Computed values

* InTaNF3 (space group Cmc21): DFT-HSE06 volume 21.1 Å³/atom
* rubidium auride (space group Fm-3m, #225): r2SCAN+rVV10 volume 40.1 Å³/atom; vs experiment: RbAu (Pm-3m): volume = 34.41 Å³/atom (293 K, diffraction)